Computed values

With DSH+SOC, we obtain for Al₃Ga₃TeSe₂S₃ (space group P31m, No. 157) a computed energy gap of 2.36 eV.

Calculations on Zn₂Ru₃Ge (space group P2/m, No. 10) with optB88-vdW yield a computed energy gap of 0.00 eV.

With HSE06 hybrid DFT, we obtain for ScPtNi2 (space group P4/mmm) (at 10 GPa) a computed energy gap of 0.00 eV.

With rev-vdW-DF2, we obtain for NaAg₂AsSe₄ (space group I4̄, No. 82) (fixed Ag₂CuAsSe₄ cell) a computed energy gap of 0.33 eV.

Calculations on NiZrO3 (space group R-3) (+0.5% biaxial strain in the (10-10) plane) with PBEsol+DMFT yield a computed energy gap of 4.37 eV.

Experimentally, ZrS2 (1T octahedral layered, P-3m1) has a band gap of 1.68 eV. Calculations on ZrS₂ (zirconium disulfide) (space group C2/m, No. 12) with LDA (VWN) yield a computed energy gap of 0.91 eV.

With HSE06 hybrid DFT, we obtain for CaCs₂S₂ (space group Ibam, No. 72) a computed energy gap of 3.44 eV.

Calculations on Pb₂HgBeAs₄ (space group I4̄2m, No. 121) with HSE06 hybrid DFT yield a computed energy gap of 0.00 eV.

With vdW-DF3-opt2, we obtain for MoTiSi₃C₅ (space group P3m1, No. 156) (+2% (0001) biaxial strain, out-of-plane dimension fixed) a computed energy gap of 0.00 eV.

Calculations on BeCd₂MgS₄ (space group Pm, No. 6) with DFT (PBEsol) yield a computed energy gap of 1.90 eV.

Calculations on ordered Mg₀.₇₅Zn₀.₂₅O (space group P4/nmm, No. 129) (-0.75% (001) biaxial strain) with DD-RSH-CAM yield a computed energy gap of 6.37 eV.

Calculations on AlIn₂P₃ (space group P3̄m1, No. 164) (-1% (0001) biaxial strain) with vdW-DF3-opt2 yield a computed energy gap of 0.00 eV.

Calculations on Zn2Cd2SeS3 (space group P1) with DD-r²SCANH yield a computed energy gap of 2.58 eV.

With HSE06+D3, we obtain for Mg2H2O3 (space group P-3m1) (-3% uniaxial strain along [11-20]) a computed energy gap of 5.84 eV.

Calculations on SnLiRbCl₆ (space group P312, No. 149) with DFT-LDA yield a computed energy gap of 2.83 eV.

With HSE06 hybrid DFT, we obtain for BiAu₂CuSe₄ (space group I4̄2m, No. 121) a computed energy gap of 0.00 eV.

With r2SCAN meta-GGA, we obtain for InSc₂Mg (space group Cmcm, No. 63) a computed energy gap of 0.00 eV.

Calculations on Mg2PtCu (space group I4/mmm) (on the lattice of Mg2PtPd) with HSE12s yield a computed energy gap of 0.00 eV.

With r²SCAN+D3(BJ)-ATM+SOC, we obtain for In₃LiSc₃Si₂ (space group P6̄2m, No. 189) a computed energy gap of 0.00 eV.

With HSE06 hybrid DFT, we obtain for ordered In₀.₅Al₀.₂₅Ga₀.₂₅Se (space group P1, No. 1) (+0.8% (001) biaxial strain) a computed energy gap of 0.82 eV.

Calculations on C₂HgN₂S₂ (space group C2/m, No. 12) (at 1 GPa) with DD-RSH-CAM yield a computed energy gap of 4.58 eV.

Experimentally, CaIn2O4 (Pnma) has a band gap of 3.2 eV (powder, approximate, RuO2-loaded photocatalyst). Calculations on CaIn₂O₄ (calcium indate) (space group Fd3̄m, No. 227) with DD-RSH-CAM yield a computed energy gap of 5.00 eV.

Calculations on RuCuAg₂ (space group P4mm, No. 99) with HSE06 hybrid DFT yield a computed energy gap of 0.00 eV.

With HSE06 hybrid DFT, we obtain for Al₆PdCa (space group P4/mmm, No. 123) (-1.6% (001) biaxial strain) a computed energy gap of 0.00 eV.